We ran rVV10 on mullite-type Bi₂Ga₄O₉ and found that its orientation-averaged shear modulus G is 48.8 GPa, its isotropic modulus of elasticity E is 124 GPa, its Poisson's ratio of a randomly oriented polycrystal is 0.270, its elastic constant C11 is 118 GPa, its elastic constant C12 is 68.3 GPa and its elastic constant C13 is 53.6 GPa.

When triclinic TlSbS₂ is calculated with revPBE+D3 (remark: D3 may have made this false), the cell volume per atom is 28 Å^3/atom. In the lab, TlSbS2 (P-1) shows a volume of 26.66 Å³/atom (diffraction).

We ran vdW-DF3-opt2 on Ga₂Sn₂S₅ [Pna2₁, #33] and found that its formation enthalpy is -0.6 eV per atom.

We ran revPBE+D3 on KF [Fm-3m] and found that its high-frequency dielectric constant is 1.94. In the lab, it shows an electronic permittivity of 1.85.

When EuZnGeS₄ [Fddd, #70] is calculated with B3LYP, the unit cell dimension a is 12.463 angstrom, the lattice constant b is 21.095 angstrom and the lattice parameter c is 21.273 angstrom. In experiments on EuZnGeS4 (Fddd), a = 12.234, b = 20.398, c = 20.682 Å (296 K, diffraction, on the paper's own axes).

We ran revPBE+D3 on LaAu [Pnma, #62] and found that its cell volume per atom is 26 Å^3/atom.

We ran r²SCAN on rhodochrosite (MnCO₃) and found that its formation enthalpy is -1.7 eV per atom. When MnCO3 (R-3c) is measured, the formation enthalpy is -212 kcal/mol (298 K, precipitated).

When ZnSnSb2 [I-42d] is calculated with HSEsol, the unit cell dimension a is 6.251 angstrom and the lattice parameter c is 12.544 angstrom. When it is measured, a = 6.28, c = 12.56 Å (chalcopyrite).